BEEF-vdW, on RPBE's structures run on C4Hf2Ti3 [#12], (31-2) facet, slab: large finished: E_ads(H) from BEEF-vdW = -0.87 eV
BEEF-vdW, on RPBE's structures run on CNTi2 [#166], (10-14) facet finished: E_ads(O) from BEEF-vdW = 0.05 eV
DFT (PBEsol) run on AsTeTi [#71], (011) facet finished: surface energy σ = 0.62 J m-2
r2SCAN meta-GGA run on Al2Cu9Y3 [#71] finished: bulk modulus B0 = 106 GPa
r2SCAN meta-GGA run on UCoAs2 [P4/nmm] finished: atomic volume = 18.1 Å³/atom [experiment: volume = 17.95 Å³/atom (diffraction)]
r2SCAN+rVV10 run on AgZnGaTe3 [Cm], (100) surface (remark: may be polar) finished: surface energy σ = 0.48 J m-2
DD-RSH-CAM with spin-orbit coupling run on Au2BaS4Sn [#20] finished: calculated VBM–CBM gap = 1.75 eV
r2SCAN meta-GGA run on InNaS2 [#33], (010) facet finished: ionization energy = 6.10 eV
r2SCAN+rVV10 run on GeTi2Zr [#86], (001) facet finished: electron work function = 3.85 eV
r2SCAN meta-GGA run on IrMn5 [#65], (010) facet finished: electron work function = 4.24 eV
the study of a defect (r2SCAN+rVV10, against HSE06's band edges) run on orthorhombic GeS [Pnma], In on Ge's site finished: defect formation energy at mid-gap under the most favorable growth conditions = 0.70 eV
DFT (PBEsol) run on HfN5Zr5 [#12] finished: net magnetization = 0.00 μ_B/atom
r2SCAN+rVV10 run on Zn2Si2AsP3 [C2], (210) surface finished: surface energy σ = 1.11 J m-2
band alignment (HSE06, as a correction to r2SCAN) run on MoO3Y [#62], (100) facet (remark: about 0.5 eV more on a face of like energy) finished: conduction-band discontinuity ΔEC with respect to InP (HSE06 hybrid functional) = 2.71 eV
HSE06+D3 run on InSbO4 [Cmmm] finished: atomic volume = 12.0 Å³/atom
band alignment in G0W0 (on r2SCAN's bands) run on ZnSb4(NH3)6S7 [P-1], (010) surface finished: G0W0 ionization potential = 6.34 eV, EA (G0W0, most stable surface) = 3.41 eV
r2SCAN+rVV10 run on AlB2-type yttrium diboride, (10-11) facet finished: surface energy σ = 2.03 J m-2
r2SCAN+rVV10 run on alpha-bismuth trioxide finished: enthalpy of formation = -1.35 eV per atom [experiment: formation enthalpy = -573.9 kJ/mol]
r2SCAN meta-GGA run on B6Nb4Ta [#38] finished: calculated density = 8.65 g/cm3, energy relative to the most stable decomposition products = 1 meV atom⁻¹, atomization energy per atom = 7.29 eV per atom, D(EF) = 0.25 per eV per atom
r2SCAN, against HSE06's band edges run on monoclinic Cu2GeS3 [Cc], interstitial Cd finished: donor transition level below the conduction band minimum = 0.73 eV, energy separation between the deepest defect level and the nearest band edge = 0.47 eV
HSE06 hybrid DFT run on monocalcium aluminate [#11] finished: calculated min. direct gap = 6.97 eV
r2SCAN meta-GGA run on Sr24HoIr7O48 [P-1] finished: calculated density = 6.36 g/cm3, energy relative to the most stable decomposition products = 31 meV atom⁻¹, D(EF) = 0.16 per eV per atom
r2SCAN meta-GGA run on La2NiRh [#38], (001) facet, without spin polarization finished: surface energy σ = 0.66 J m-2
r2SCAN+rVV10 run on Mn2AlCr3Se8 [R-3m] finished: enthalpy of formation = -0.91 eV per atom
r2SCAN+rVV10 run on Sr2Pr2NiCrO8 [Amm2] (remark: or more) finished: hole effective mass in the heaviest direction = 50 m_e
HSE06 hybrid DFT run on AgAsCdO4 [#43] finished: calculated VBM–CBM gap = 2.13 eV
r2SCAN+rVV10 run on Nb2Si [I4/mcm] finished: calculated density = 7.31 g/cm3, energy relative to the most stable decomposition products = 25 meV atom⁻¹, atomization energy per atom = 6.76 eV per atom, D(EF) = 0.59 per eV per atom
r2SCAN meta-GGA run on O7Tl3W [#63] finished: shear modulus = 56 GPa, tensile modulus = 145 GPa
HSEsol run on Ag16Al16Te7Se24S [C2] finished: enthalpy of formation = -0.68 eV per atom
the study of a defect (r2SCAN+rVV10, against HSE06's band edges) run on HgCd3S4 [P-43m], interstitial Ni finished: defect formation energy at mid-gap under the most favorable growth conditions = 1.42 eV, interstitial E_f at EF = Eg/2 (elemental chemical potential) = 0.88 eV
r2SCAN+U run on MgFe(CO3)2 [R-3] finished: calculated density = 3.49 g/cm3, energy relative to the most stable decomposition products = -1 meV atom⁻¹ [experiment: MgFe(CO3)2 (pistomesite, R-3c): density = 3.5 g/cm³]
r2SCAN meta-GGA run on C2GeTi3 [#194], (10-10) facet finished: r²SCAN adsorption energy E_ads of molecularly adsorbed H2 = -0.19 eV